First-principles data

GGA-PBEsol run on cubic NiInSn [F-43m] finished: volumetric mass density = 8.383 g/cm^3, mean NN distance = 2.659 Å, cell length a = 6.141 Å, average nearest-neighbor distance at the 8-coordinate Ni site = 2.659 Å
GGA-PBEsol run on rhombohedral ZrMoMn2Ru4 [R-3m], -1.5% equibiaxial strain in (0001) finished: cell length a = 4.267 Å, cell parameter along the c axis = 21.57 Å, volumetric mass density = 10.27 g/cm^3, mean NN distance = 2.608 Å, d_min(Mn–first shell) = 2.601 Å, d_max from Mn to its first coordination shell = 3.060 Å
PBE0@PBE run on trigonal ordered GaTe0.5Se0.5 [P3m1] finished: calculated band-gap energy = 1.35 eV [expt.: GaTe0.5Se0.5 (alloy, monoclinic, C2/m): band gap = 1.8 eV (nanostructure, photoluminescence)]
SevenNet-0 (machine-learned potential) run on Mo2RuIrO8 [Cmmm] (remark: doubtful: it relaxed to a cell whose proportions differ from the given one's by over 8%) finished: volume = 11.5 A^3/atom
r²SCAN run on triclinic La4MnFe3O12 [P-1] finished: magnetic moment = 0.05 μB per atom
GGA-PBEsol run on TaMo [Cmmm] (remark: doubtful: it includes the strain energy of another functional's geometry) finished: formation energy per atom = -0.09 eV atom⁻¹
PET-OMat-S (machine-learned potential) run on Na6SbPTe8 [Amm2] (remark: without LO-TO splitting) finished: highest Γ-point phonon frequency = 324 cm-1
PBE+U run on monoclinic Mn6O7F5 [Cm] finished: cell length a = 9.380 Å, cell parameter along the b axis = 6.262 Å, cell parameter along the c axis = 8.029 Å, ∠(a, c) of the conventional cell = 117.8 degrees
GFN1-xTB (tight binding) run on SiGe [Ama2], +1.6% uniaxial strain along [100], other dimensions held finished: ΔE vs. the undeformed cell = 2.382 meV/atom, uniaxial stress (+ tensile, − compressive) = 2.038 GPa
GGA-PBEsol run on monoclinic TaTi2NiSi4 [Pm] finished: calculated band-gap energy = 0.00 eV
PET-OMat-S (machine-learned potential) run on fluorite-type SnO2 [Fm-3m] (remark: without LO-TO splitting) finished: highest Γ-point phonon frequency = 504 cm-1 [expt.: SnO2 (rutile, P42/mnm): highest zone-centre phonon = 782 cm⁻¹ (single crystal, B2g, Raman active)]
r²SCAN run on trigonal Co2NBr [P3m1] finished: D(E) averaged from about 0.2 eV below to about 0.2 eV above EF = 0.508 states/eV per atom, avg. Fermi velocity vF = 2.047 10⁵ m/s, degree of spin polarisation around EF = 64.31 %, maximum local spin moment = 1.933 μ_B